formula & space group & system & experiment & method & remark & result \\
\hline
Hg2PbSiP4 & I-4 & - & - & SG4 & - & shear modulus (Hill average) 30.10 GPa; Young's modulus (Hill average) 78.92 GPa; elastic constant C11 96.79 GPa; elastic constant C12 55.84 GPa; elastic constant C13 57.19 GPa; elastic constant C33 92.02 GPa \\
rhombohedral C3SiSn & R3m & - & - & r2SCAN+rVV10 & - & density 5.088 g/cm³; mean distance to the nearest neighbour 1.819 Å; lattice constant a 2.967 Å; lattice constant c 46.97 Å; mean distance from the Sn site to its first shell of neighbours 2.115 Å \\
C18H12As4 & P-1 & - & - & rVV10 & doubtful: the cells may differ in a second way, such as a distortion that only some of them made, so their differences needn't come from the stated change & theoretical band gap 1.1 eV \\
tetragonal SbScY & P4/nmm & - & - & WC & - & lowest optical phonon at the zone centre (negative if imaginary) 83.38 cm⁻¹ \\
cubic Br6Rb2Se & Fm-3m & on the lattice of Rb2SeCl6 & - & LDA & - & mean electron effective mass 0.28 electron masses \\
Ca3Ti2O7 & Imm2 & - & Ca3Ti2O7 (Cmc21): band gap = 3.94 eV (single crystal, 300 K, optical absorption) & LDA & - & theoretical smallest direct gap 2.688 eV \\
monoclinic CoNi8Pd4 & C2/m & - & - & PBEsol & - & density of states within about 0.4 eV of the Fermi level 1.423 states/eV per atom; spin polarisation near the Fermi level -63.61 %; largest spin moment on one atom 1.864 μB \\
tetragonal CuIn2LiSe4 & I-42m & - & - & r²SCAN & - & hole mass (harmonic mean over directions) 0.433 m_e \\
tetragonal ordered Ta0.5Nb0.5Au3Zn2 & P4/mmm & - & - & OFR2 & - & density of states within about 0.4 eV of the Fermi level 0.409 states/eV per atom \\
hexagonal N & P6_3/mmc & - & - & r2SCAN+D3(BJ) & doubtful: two programs disagree under rev-vdW-DF2 & volume 20 Å³ per atom \\
trigonal Ge2Pt2Ru5Si2 & P3m1 & - & - & MS0 & - & volume 15 Å³ per atom \\
orthorhombic La3S7Ta & Cmcm & +1% biaxial strain in the (001) plane & - & r²SCAN & - & energy relative to the unstrained cell 1.920 meV/atom; mean in-plane stress, positive in tension 1.328 GPa \\
triclinic C6H12O6Re2S2 & P-1 & - & - & HSE06 & doubtful & hole mass (harmonic mean over directions) 4.094 m_e \\
1T-S2V & - & - & - & PBEsol+SOC & - & density of states within about 0.2 eV of the Fermi level 0.727 states/eV per atom \\
tetragonal Ag6GaHg & P4/mmm & - & - & LDA (VWN) & - & theoretical band gap 0.0 eV \\
hexagonal B6NbSc2 & P6/mmm & +5.4% shear strain between [11-20] and [1-100] & - & HSE06 & - & density of states within about 0.2 eV of the Fermi level 0.137 states/eV per atom \\